DFT results

TiTa2W3 [P4/mmm] | r²SCAN | average volume per atom 16.5 Å³/atom
ordered NbHfGe0.5Si0.5 [No. 99] | HSE06 | average volume per atom 17.8 Å³/atom
Hf2ZrPbSe8 [P3m1] | rVV10 | average volume per atom 26.7 Å³/atom
CuPt-ordered Ga0.5Al0.5As [No. 160], (0001) plane strained biaxially by -1.5% | PBEsol | average volume per atom 22.3 Å³/atom
ordered Mg0.75Zn0.25O [No. 25], (001) plane strained biaxially by +3% | PET-OMat-S (machine-learned potential) | average volume per atom 11.8 Å³/atom
VInO2 [R-3m] | MACE-MPA-0 (machine-learned potential) | average volume per atom 13.7 Å³/atom
TaCu2 [No. 139] | PBEsol | average volume per atom 13.5 Å³/atom
Hf3In2Al [No. 123] | AM05 | average volume per atom 19.9 Å³/atom
ScBiSe [No. 129] | PBEsol | average volume per atom 24.5 Å³/atom
Sc2TeS [P63/mmc], -2.4% biaxial strain in the (0001) plane | OFR2 | average volume per atom 20.0 Å³/atom
WNb2 [No. 2] | PBEsol | average volume per atom 16.8 Å³/atom
Si5Ge3Sn2 [R3m], at 2 GPa | HSE06 | average volume per atom 23.0 Å³/atom
Hf2MoN [No. 71] | r2SCAN+SOC | average volume per atom 16.1 Å³/atom
Fr3YF6 [No. 87] | BEEF-vdW | average volume per atom 26.9 Å³/atom
LiO [No. 187] | PET-OMAD-S (machine-learned potential) | average volume per atom 8.2 Å³/atom [experiment: LiO (P63/mmc): volume = 8.37 Å³/atom (diffraction)]
ordered Sr0.5Ca0.5PbTe0.5S1.5 [No. 6] | rev-vdW-DF2 | average volume per atom 28.8 Å³/atom
CsHgZn3As3 [No. 25] | PBEsol | average volume per atom 23.7 Å³/atom
Mg6Hf2ZrIn3 [No. 12], P = 6 GPa | r²SCAN | average volume per atom 19.7 Å³/atom
MgScAlO4 [No. 160] | r2SCAN+rVV10 | average volume per atom 10.7 Å³/atom
Cs2SbOCl5 [No. 107] | HSE06 | average volume per atom 31.7 Å³/atom
In4Si3GeO14 [P1] | r²SCAN (remark: doubtful: the cell isn't fully relaxed) | average volume per atom 12.1 Å³/atom
Mg2LaCuP3 [P63/mmc] | PBEsol | average volume per atom 21.7 Å³/atom
Sc2GeSe4 [No. 12] | PET-MAD-S 1.6 (machine-learned potential) | average volume per atom 24.5 Å³/atom
ordered ZnS0.75Se0.25 [No. 38] | HSE06 | average volume per atom 20.7 Å³/atom